Calculated properties

## AlZn3ScO6 (R3m), pressurized to 4.5 GPa
PBEsol results
volume: 10.9 Å³ per atom

## ZnRu3Hf4 (P4/mmm), pressurized to 2 GPa
r2SCAN results
lattice constant a: 3.225 Å
lattice constant c: 12.99 Å
density: 13.31 g/cm³
mean distance to the nearest neighbour: 2.789 Å
shortest distance from Ru to its first shell of neighbours: 2.780 Å
longest distance from Ru to its first shell of neighbours: 2.801 Å

## URhGa (P-62m)
LDA+SOC results
net magnetic moment: 0.39 μB per atom
experiment: saturation moment per atom = 0.39 μB (1.8 K, spontaneous magnetisation along c)

## Sr2Sc2O5 (P4/mmm), -3% uniaxial strain along [100]
SCAN+rVV10 results
energy relative to the unstrained cell: 1.399 meV/atom
uniaxial stress, positive in tension: -0.971 GPa